DFT results

Crystal & Space group & Case & Method & Remark & Result & experimental value \\
\hline
Sn2Ge2Si3 & R3m, no. 160 & - & r²SCAN & - & a-axis lattice constant 4.123 Å; unit-cell edge length c 70.80 Å; crystallographic density Dx 4.464 g/cm³; mean distance to the closest neighbouring atom 2.459 Å; min. Ge–1NN distance 2.383 Å; longest Ge–neighbour distance in the first coordination sphere 2.634 Å & - \\
AlBiS & Cmc2_1, no. 36 & -2% biaxial strain in the (001) plane & PBEsol & - & density of states N(E) averaged over approximately EF ± 0.2 eV 0.127 states/eV per atom; average of the two in-plane principal stresses (tension taken as positive) -2.000 GPa & - \\
NbMo3SSe7 & Pm, no. 6 & - & r2SCAN+D3(BJ) & - & cell volume per atom 20 A^3/atom & - \\
Al6As5Sb & Pm & - & r²SCAN & - & photon energy at which the absorption coefficient reaches 10 μm⁻¹ 3.037 eV; R(589 nm) 29.11 %; optical constant n at 589 nm 3.344; k (589 nm) 0.020; optical constant n at 193 nm 1.302; k (193 nm) 2.720 & - \\
Mo4Ru3Al & Pmmm, no. 47 & - & r²SCAN & - & calculated E_gap 0.0 eV & - \\
Na2TlNbO4 & I-42m, no. 121 & -1% biaxial strain in the (110) plane & HSE06 & - & cell volume per atom 17 A^3/atom & - \\
Mg2CdSn3O6 & Cm & - & r²SCAN & - & electron band mass 0.29 m_0 & - \\
famatinite-type Cu3SbSe4 & - & -1.5% biaxial strain in the (110) plane & HSE06 & - & density of states N(E) averaged over approximately EF ± 0.2 eV 0.059 states/eV per atom & - \\
ordered In0.25Al0.75As0.5P0.5 & P3m1, no. 156 & -1% uniaxial strain along [11-20] & OFR2 & - & electron band mass 0.37 m_0 & - \\
BiN9 & R-3, no. 148 & - & r2SCAN+rVV10 & - & reciprocal of the direction-averaged inverse hole effective mass 2.273 m_0 & - \\
RuFeP4 & P2/m, no. 10 & +1% biaxial strain in the (001) plane & r²SCAN & - & calculated E_gap 0.4 eV & - \\
Ga2B4AsSb5 & Pmm2, no. 25 & - & optB88-vdW & doubtful: it includes the strain energy of another functional's geometry & enthalpy of formation 0.3 eV per atom & - \\
ordered Mg0.5Hg0.5SnP2 & I-4, no. 82 & - & MS-PBEl & - & reciprocal of the direction-averaged inverse hole effective mass 0.210 m_0 & - \\
MgAg2ZrSe4 & I-4 & on the lattice of MgAg2TiSe4 & HSE06 & - & electron band mass 0.68 m_0 & - \\
MoMnAs & P4/nmm, no. 129 & - & PET-OMat-S (machine-learned potential) & not the ground state; without LO-TO splitting & highest phonon wavenumber at q = 0 (without LO–TO splitting) 242 1/cm & - \\
AgPbSeF & P4/nmm & +2% biaxial strain in the (001) plane, other dimensions held & PBEsol & doubtful: two programs disagree under PBEsol & electron band mass 0.72 m_0 & - \\
Ga4Se3S & P63mc & -2.4% uniaxial strain along [1-100] & MACE-MPA-0+D3(BJ) (machine-learned potential) & - & strain energy 3.902 meV atom⁻¹; uniaxial normal stress (compression negative) -2.193 GPa & - \\
In2AlSb3 & I4/mmm, no. 139 & +3% uniaxial strain along [110] & HSE06 & - & calculated E_gap 0.0 eV & - \\
TiSe2 & R-3m & at 2 GPa & HSE06+D3(BJ) & - & cell volume per atom 21 A^3/atom & TiSe2 (P-3m1) at ambient pressure: volume = 21.60 Å³/atom (diffraction) \\
Fe3Co4Ge2 & P-3m1, no. 164 & - & LDA & - & density of states N(E) averaged over approximately EF ± 0.2 eV 0.950 states/eV per atom; near-EF spin polarization -50.20 %; largest single-site spin moment (m_max) 2.626 μB & - \\
BaZrS4 & C2/c, no. 15 & on the lattice of BaTiS4 & PBEsol & doubtful & reciprocal of the direction-averaged inverse hole effective mass 0.879 m_0 & - \\
Ru2Pd3Pt3 & C222 & - & MGGAC & - & density of states N(E) averaged over approximately EF ± 0.2 eV 1.244 states/eV per atom & - \\
NaLi2LuP2 & P-3m1 & - & HSE06 & - & calculated E_gap 1.2 eV & - \\
Ca2CoPtN & P4/mmm & - & PET-OMat-S (machine-learned potential) & - & bulk modulus K 89 GPa & - \\
trirutile magnesium tantalate & - & -1.5% biaxial strain in the (001) plane & SCAN+rVV10 & - & reciprocal of the direction-averaged inverse hole effective mass 1.825 m_0 & - \\
Sr4In2Au6Sn3Ge5 & Fmm2 & - & HISS & - & calculated E_gap 0.0 eV & - \\
Cs3NbO2S2 & Imm2, no. 44 & on the lattice of Cs3VO2S2 & r²SCAN & - & calculated lowest direct bandgap 3.758 eV & - \\
Cu2CoSn & F-43m, no. 216 & - & SevenNet-0 (machine-learned potential) & without LO-TO splitting & highest phonon wavenumber at q = 0 (without LO–TO splitting) 185 1/cm & - \\
ScCr2Ge2 & I4/mmm, no. 139 & -1% biaxial strain in the (001) plane & SOGGA & - & density of states N(E) averaged over approximately EF ± 0.2 eV 0.525 states/eV per atom; largest single-site spin moment (m_max) 1.858 μB; strain energy 2.120 meV atom⁻¹; average of the two in-plane principal stresses (tension taken as positive) -1.865 GPa & - \\
Mn2CoS2O4 & Cm, no. 8 & -0.8% uniaxial strain along [010] & rVV10 & - & cell volume per atom 13 A^3/atom & - \\
β-quartz-type aluminium phosphate & - & -1% biaxial strain in the (0001) plane & r²SCAN & - & out-of-plane strain normal to (0001) 1.246 % & - \\
LiZnIn & C2/m & - & PBEsol & - & crystallographic density Dx 5.699 g/cm³; mean distance to the closest neighbouring atom 2.687 Å; a-axis lattice constant 9.971 Å; unit-cell parameter b 4.557 Å; unit-cell edge length c 5.942 Å; cell angle beta (conventional cell) 126.1 ° & - \\